{"compound": "PtNi₂Ga", "space_group": "I-4m2, #119", "method": "MACE-MPA-0 (machine-learned potential)", "formation energy from the elements [eV atom⁻¹]": -0.37}
{"compound": "Ir5Al4Ge", "space_group": "P4/mmm", "system": "+1% uniaxial strain along [110]", "method": "DFT-PBEsol", "remark": "doubtful: the k-mesh, or the interpolation on it, may be too coarse", "lattice parameter c [Å]": 15.66, "average lateral strain [%]": -0.372}
{"compound": "CrSnO₂", "space_group": "P6₃/mmc, #194", "method": "DFT-PBEsol", "cell volume per atom [Å³/atom]": 13.1}
{"compound": "AgCuAl", "space_group": "Cc, #9", "method": "LDA (VWN)", "calculated band gap [eV]": 0.00}
{"compound": "ordered W₀.₂₅Mo₀.₇₅S₀.₂₅Se₁.₇₅", "space_group": "P3m1, #156", "system": "at 6 GPa", "method": "rVV10", "lowest zone-centre optic mode frequency (negative when imaginary) [1/cm]": 25.79}
{"compound": "Mg₃S₂Se", "space_group": "Cc, #9", "method": "DFT-HSE06", "formation energy from the elements [eV atom⁻¹]": -1.51}
{"compound": "CAsO3", "space_group": "R-3m", "method": "MS-B86bl", "remark": "doubtful: it includes the strain energy of another functional's geometry", "formation energy from the elements [eV atom⁻¹]": -0.75}
{"compound": "BeO", "space_group": "P42/mnm", "system": "+3% biaxial strain in the (110) plane", "method": "HSE06+BSE", "Eb (lowest direct exciton) [eV]": 0.641, "EX (lowest bright state) [eV]": 7.938, "n at 589 nm including e–h interaction": 1.749, "lab value": "unstrained BeO (hexagonal, P63mc): refractive index 1.72 (at 589 nm); unstrained BeO (wurtzite, P63mc): exciton binding energy 175 meV"}
{"compound": "ordered CdS₀.₂₅Se₀.₇₅", "space_group": "Cm, #8", "method": "MACE-MPA-0 (machine-learned potential)", "cell volume per atom [Å³/atom]": 29.2}
{"compound": "4Hb-TaS2", "space_group": "P63/mmc", "system": "-1% biaxial strain in the (0001) plane", "method": "rVV10", "remark": "without LO-TO splitting", "highest-frequency Γ mode without LO–TO splitting [1/cm]": 380, "lab value": "unstrained TaS2 (2H, P63/mmc): highest zone-centre phonon 404 cm⁻¹ (single crystal, 300 K, Raman spectroscopy)"}
{"compound": "ordered In₀.₂₅Ga₀.₇₅As₀.₂₅Sb₀.₇₅", "space_group": "R3m, #160", "method": "PET-OMAD-S (machine-learned potential)", "lowest zone-centre optic mode frequency (negative when imaginary) [1/cm]": 29.86}
{"compound": "Cs₂SrH₄", "space_group": "I4/mmm, #139", "method": "RPA@r2SCAN", "formation energy from the elements [eV atom⁻¹]": -0.42}
{"compound": "Ag3B", "space_group": "P6322", "method": "DFT-r2SCAN", "phonon-limited in-plane resistivity ρab at 300 K [μΩ-cm]": 115.0, "phonon-limited resistivity along the c axis at 300 K [μΩ-cm]": 68.05, "electron-phonon coupling constant λ": 0.500, "electron MFP at 300 K [nm]": 8.425}
{"compound": "MoOBr₂I₂", "space_group": "C2/m, #12", "system": "+0.75% biaxial strain in the (001) plane", "method": "r2SCAN+rVV10", "density of states N(E) averaged over approximately EF ± 0.2 eV [states/eV per atom]": 0.249, "energy difference ΔE with respect to the unstrained lattice [meV atom⁻¹]": 1.238, "average in-plane normal stress (+ tensile, − compressive) [GPa]": 0.996}
{"compound": "ordered Hf₀.₅Zr₀.₅Ni₂", "space_group": "F-43m, #216", "method": "DFT-PBEsol", "bulk modulus K [GPa]": 191}
{"compound": "InGa₂Sb₃", "space_group": "Cmc2₁, #36", "method": "DFT-PBEsol", "Debye temperature ΘD from the average sound velocity [K]": 227.2}
{"compound": "LaIrGe", "space_group": "P4/nmm, #129", "method": "DFT-PBEsol", "bulk modulus K [GPa]": 79}
{"compound": "ordered GaAs₀.₄Sb₀.₆", "space_group": "R3m, #160", "method": "DFT-r2SCAN", "cell volume per atom [Å³/atom]": 26.4}
{"compound": "Ba2SrTl3S3Cl3", "space_group": "Cm", "method": "rVV10", "bulk modulus K [GPa]": 25}
{"compound": "K4SSe", "space_group": "P4/mmm", "method": "DFT-HSE06", "remark": "doubtful", "directional harmonic mean hole mass ⟨1/mh*⟩⁻¹ [mₑ]": 3.293}
{"compound": "L12 PtAu₃", "space_group": "Pm-3m, #221", "method": "EAM (force field)", "lowest zone-centre optic mode frequency (negative when imaginary) [1/cm]": 78.45}
{"compound": "Cs₂SnCl₄IBr", "space_group": "I4mm, #107", "method": "PBEsol+D3(BJ)-ATM", "bulk modulus K [GPa]": 16}
{"compound": "wakefieldite (yttrium orthovanadate)", "method": "vdW-DF-cx", "remark": "doubtful: it includes the strain energy of another functional's geometry", "formation energy from the elements [eV atom⁻¹]": -3.17}
{"compound": "Sr₂Ca₂Sb₂S", "space_group": "I4/mmm, #139", "system": "on the lattice of Sr2Ca2Bi2S", "method": "DFT-PBEsol", "remark": "without LO-TO splitting", "highest-frequency Γ mode without LO–TO splitting [1/cm]": 398}